According to DFT-PBEsol, Ni10HgAu (#12) (+4.5% shear deformation between [010] and [100]) has a theoretical bandgap of 0.00 eV.
At the PET-OMat-S (machine-learned potential) level, Ag5GaAs (P4/mmm) shows an elastic stiffness constant C44 of 29.60 GPa, a VRH Poisson's ratio of 0.387, a longitudinal acoustic velocity (polycrystalline average) of 3.335 km s⁻¹, a S-wave velocity of the polycrystalline material of 1.431 km s⁻¹ and an elastic Debye temperature θD of 180.3 K.
According to SevenNet-0 (machine-learned potential), In4Al3PAs6 (#160) (remark: without LO-TO splitting) has a top zone-centre optical mode of 324 cm-1.
At the BEEF-vdW level, MgSc3C (Cmmm) shows a formation enthalpy of -0.33 eV per atom.
At the DFT-r2SCAN level, Sn2TiO4 (#135) (uniaxial [110] strain of +1.5%) shows a lattice parameter along the a axis of 8.590 Å, a lattice constant c of 5.921 Å, a density of 5.311 g/cm³, a mean nearest-neighbour (NN) spacing of 2.016 Å, a d_min(Ti–first shell) of 1.973 Å and a longest Ti bond length in the first coordination shell of 1.989 Å. As measured, unstrained Sn2TiO4 (P42/mbc) has a = 8.492, c = 5.923 Å (X-ray diffraction).
At the DFT-PBEsol level, NaInAsH (#186) (remark: without LO-TO splitting) shows a top zone-centre optical mode of 1474 cm-1.
According to LAK, NaSbO3 (Cmcm) (-2% uniaxial strain along [010]) has an electron effective mass of 0.42 m_0.
According to r2SCAN+rVV10, C16H11BrO (#14) (external pressure of 1.5 GPa) (remark: doubtful) has an electron effective mass of 6.03 m_0.